rhombohedral LaAl₂BO₆ (R32) was studied in HSE06, where its calculated Eg equals 4.53 eV.

tetragonal intermetallic AlWMo (I4mm) was studied in SCAN, where its density of states within about 0.2 eV of the Fermi energy equals 0.737 states/eV per atom and its mean magnitude of the group velocity on the Fermi surface equals 3.765 10⁵ m/s.

C15 YIr₂ (Fd3̄m) (-0.5% biaxial strain in the (001) plane) was studied in vdW-DF, where its density of states within about 0.2 eV of the Fermi energy equals 0.556 states/eV per atom.

Within r²SCAN, tetragonal Ge₂Si (I4̄m2) is found to have a lowest Γ-point phonon frequency excluding acoustic modes (imaginary reported as negative) of 83.41 cm-1.

Within PET-OMAD-S (machine-learned potential), orthorhombic barium titanate is found to have an average volume per atom of 12.8 Å³ per atom. Experiment gives BaTiO3 (Amm2) a volume of 12.85 Å³/atom (diffraction).

trigonal Sn₂GePb (P3m1) (-1% uniaxial strain along [0001]) was studied in SCAN, where its average volume per atom equals 33.0 Å³ per atom.

TaO2F (P4/mmm) (-2.4% uniaxial strain along [001]) was studied in GGA-PBE, where its calculated Eg equals 1.50 eV. As measured, unstrained TaO2F (Pm-3m) has an optical gap of 4.1 eV (powder, diffuse reflectance).

Within MACE-MPA-0 (machine-learned potential), monoclinic TaAsO (P2₁/c) is found to have a heat of formation of -1.35 eV/atom.